1. Mg4In2Sn3 (P-1): DFT-r2SCAN mean Bader basin volume (Mg) 8.3 Å³, mean Bader basin volume (In) 34.4 Å³, mean Bader basin volume (Sn) 37.2 Å³
2. Fr3AgF4 (Immm): DFT-r2SCAN theoretical least direct gap 2.43 eV, theoretical band gap with spin-orbit coupling 2.40 eV, theoretical least direct gap with spin-orbit coupling 2.40 eV
3. YMgAu2Zn2 (P-3m1): DFT-r2SCAN shear modulus 34.2 GPa, Young's modulus 91.2 GPa, Poisson ratio 0.33, density 9.33 g/cm³, hydrostatic bulk modulus 87.5 GPa, universal anisotropy index 0.43
4. TlRa2BiO6 (I4/m): DFT-r2SCAN electron mass (in the ab plane) 0.82 m_e, electron mass (along c) 0.66 m_e
5. Ca2Mg3Rh2 (C2/m): DFT-r2SCAN width of hyperbolic range 0.00 eV, mean interband ε2 from 800 to 2500 nm 33
6. Rb2W2O7 (P21/c): DFT-r2SCAN distance to the next valence band 0.00 eV
7. Ba2InSi (Amm2): DFT-r2SCAN electrons per atom (filled shells, Ba 5p) 6.0, band centre from the Fermi level (filled shells, Ba 5p) -14.06 eV, electrons per atom (filled shells, In 5s) 1.5, band centre from the Fermi level (filled shells, In 5s) -5.24 eV, electrons per atom (filled shells, In 5p) 2.7, band centre from the Fermi level (filled shells, In 5p) -1.75 eV
8. Cs2GaSb2 (Pnma): r2SCAN+rVV10 volume 41.8 Å³/atom; vs experiment: volume 42.14 Å³/atom (diffraction)
9. C36H42Cr (C2): r2SCAN+rVV10 shear modulus 5.5 GPa, Young's modulus 14.1 GPa, Poisson ratio 0.27, density 1.32 g/cm³, hydrostatic bulk modulus 10.0 GPa, universal anisotropy index 1.5
10. Sr2Ca3Mg (Cmmm): DFT-r2SCAN resistivity times mean free path along worst axis 27.0 ×10⁻¹⁶ Ω m²
11. SrPd4Pt (Cmmm): DFT-r2SCAN absorption of a small sphere in water (400 to 700 nm) 18 μm²/μm³, absorption of a small sphere in water (700 to 1350 nm) 4.3 μm²/μm³
12. LiSc(CN2)2 (Pbcn): DFT-r2SCAN volume 11.5 Å³/atom
13. Y2NiSn3 (Cm): DFT-r2SCAN resistivity times mean free path along worst axis 27.5 ×10⁻¹⁶ Ω m²
14. Sc2BiS (R-3m): DFT-r2SCAN field gradient Vzz (Sc) -0.14 ×10²¹ V/m², field gradient's asymmetry (Sc) 0.00, quadrupole coupling size (Sc) 0.755 MHz, highest NQR line (Sc) 0.162 MHz, field gradient Vzz (Bi) -9.85 ×10²¹ V/m², field gradient's asymmetry (Bi) 0.00
15. MgIr4B4 (P42/n): DFT-r2SCAN interband ε2 (0.5 eV) 11, interband ε2 (0.75 eV) 7.7, interband ε2 (1 eV) 11, interband ε2 (1.25 eV) 19, interband ε2 (1.5 eV) 18, interband ε2 (2 eV) 14
16. SrCo4O8 (C2/m): r2SCAN+U electron mass (along b) 3.1 m_e, electron mass (at 3° from a) 5.7 m_e, electron mass (at 3° from the normal to the ab plane) 30 m_e